When the Fe$_2$CoCu (110) surface [Pmmm, no. 47] (4.2 Å film) is calculated with DFT (PBE), the workfunction is 4.74 eV.

We ran DFT (PBEsol) on a two-dimensional structure of Zr$_2$Sn$_2$S$_4$TeSe$_3$ and found that its enthalpy of formation is -0.82 eV/atom.

When the CoFe (11-20) surface [P-6m2, no. 187] (8.7 Å film) is calculated with DFT (PBE) (remark: doubtful), the density of states within about 0.2 eV of the Fermi energy is 0.929 states/eV per atom and the spin polarisation near the Fermi level is -72.90 %.

We ran PET-OMat-S (machine-learned potential) on TaNbN [P4/nmm, no. 129] (remark: without LO-TO splitting) and found that its top zone-centre optical mode is 576 cm-1.

When the Co$_2$GeSi (001) surface [P2$_1$, no. 4] (13.7 Å film) is calculated with DFT (PBE), the surface energy is 1.82 J/m².

When the (100) surface of Ni3Pd [Pmmn] (6.3 Å film) is calculated with DFT (PBE), the surface energy is 1.62 J/m².

When alpha-PbO2-type germanium dioxide [Pbcn, no. 60] is calculated with PET-MAD-S 1.6 (machine-learned potential), the mean atomic volume is 9.1 A^3/atom. As measured, GeO2 (P42/mnm) has a volume of 9.21 Å³/atom (diffraction).

When a $\mathrm{N_{i}}^{0}$ center in alpha-hafnium (36-atom cell, from the pure elements) is calculated with DFT (PBE) (remark: doubtful: it includes the strain energy of another functional's geometry), the formation energy E$_f$ is -3.83 eV.

We ran r2SCAN+rVV10 on the (111) facet of cubic potassium hexabromoplatinate(IV) (12.2 Å film) and found that its electron affinity χ is 5.03 eV.

We ran BLYP on Ti3N2 [R-3c] (remark: doubtful: it includes the strain energy of another functional's geometry) and found that its enthalpy of formation is -1.40 eV/atom.

When the Li$_4$Ag$_2$InBi (11-20) surface [R3m, no. 160] (9.3 Å film) is calculated with DFT (PBEsol), the nearest-neighbor distance averaged over all atoms is 2.740 Å, the slab thickness between the outermost nuclei is 7.768 Å and the shortest interatomic distance is 2.653 Å.

We ran DFT-LDA on the Nb$_2$RuPt (110) surface [P4/mmm, no. 123] (4.0 Å film) (remark: doubtful: it includes the strain energy of another functional's geometry) and found that its surface energy is 2.85 J/m².

We ran DFT (PBE) on the cobalt trifluoride (10-10) surface [R-3c, no. 167] (4.4 Å film) (remark: not the ground state) and found that its electron affinity χ is 8.05 eV.

We ran DFT (PBEsol) on a $\mathrm{V_{Li}}^{0}$ center in lithium hydride [R-3m, no. 166] (under -2.4% of biaxial strain in the (111) plane, 54-atom cell) and found that its mean radial shift ⟨Δr⟩ of the defect's first neighbours (negative if inward) is 0.112 Å and its maximum atomic displacement in the host lattice is 0.112 Å.

When a sheet of Ta2ZnS4 [P-3m1] (2 layers) is calculated with LDA+SOC (remark: doubtful), the density of states within about 0.2 eV of the Fermi energy is 0.122 states/eV per atom.

We ran MACE-MPA-0 (machine-learned potential) on ZrTiPd$_2$Sn$_2$ [P-4m2, no. 115] and found that its mean atomic volume is 20.8 A^3/atom.

When a neutral Na vacancy in O3-type NaCrS2 [R-3m] (28-atom cell, from the pure elements) is calculated with r2SCAN+rVV10 (remark: doubtful: it includes the strain energy of another functional's geometry), the formation energy E$_f$ is 3.00 eV.

We ran DFT-LDA on a two-dimensional structure of ZrMoS$_4$ [Pmmn, no. 59] (2 layers) and found that its density of states within about 0.2 eV of the Fermi energy is 0.612 states/eV per atom.

We ran DFT (PBE) on HP3-silicon disulfide and found that its mean atomic volume is 23.1 A^3/atom. Experiment gives SiS2 (I-42d) a volume of 21.34 Å³/atom (diffraction).

We ran rev-vdW-DF2 on a $\mathrm{W_{Mo}}^{0}$ center in NbWMo$_2$Se$_8$ [P-6m2, no. 187] (36-atom cell) and found that its density of states within about 0.4 eV of the Fermi energy is 0.253 states/eV per atom.

When a $\mathrm{Zn_{Mg}}^{0}$ center in MgZn$_3$O$_4$ [Amm2, no. 38] (32-atom cell, from the pure elements) is calculated with DFT-LDA (remark: doubtful: it includes the strain energy of another functional's geometry), the formation energy E$_f$ is 2.16 eV.

We ran PBE+D3(BJ) on the Cu$_2$ClI (010) surface [Pmc2$_1$, no. 26] (7.0 Å film) and found that its electron affinity χ is 2.72 eV.

We ran rev-vdW-DF2 on a two-dimensional structure of Sn$_3$V$_2$O$_8$ [C2, no. 5] (3 layers) and found that its computed smallest direct gap is 2.037 eV.

When Li$_3$GaAlInO$_6$ [Cm, no. 8] is calculated with DFT (PBE), the enthalpy of formation is -2.13 eV/atom.

We ran HSE06@PBE on the (110) surface of vacancy-ordered double perovskite Cs2PbCl6 [Fm-3m] (11.5 Å film) and found that its VBM depth below vacuum is 8.29 eV.

When HfZrGe2O8 [I-4] is calculated with HSE06@PBE, the computed max. energy gap near E$_F$ is 5.892 eV and the computed E$_{LUMO}$ − E$_{HOMO}$ is 5.892 eV.

When A15 Nb$_3$Pb is calculated with DFT (PBEsol), the highest zone-center phonon frequency of the computed cell is 188.4 cm-1.

When the (001) surface of W2MoSi6 [C222] (6.6 Å film) is calculated with DFT (PBEsol), the surface energy is 2.34 J/m².

We ran HSEsol on tetragonal barium titanate and found that its computed max. energy gap near E$_F$ is 3.239 eV and its computed E$_{LUMO}$ − E$_{HOMO}$ is 3.239 eV. When BaTiO3 (P4mm) is measured, the band gap is 3.2 eV (undoped).

When the Pb$_3$SnSeTe$_3$ (110) surface [P4/mmm, no. 123] (12.9 Å film) is calculated with DFT (PBE), the electron affinity χ is 3.69 eV.

When MgCeLuGe2 [No. 65] is calculated with DFT (PBEsol), the maximum spin magnetic moment on a single atom is 0.459 μ_B.

When the cesium triiodide (010) surface [Pnma, no. 62] (13.6 Å film) is calculated with DFT-LDA, the electron affinity χ is 4.15 eV.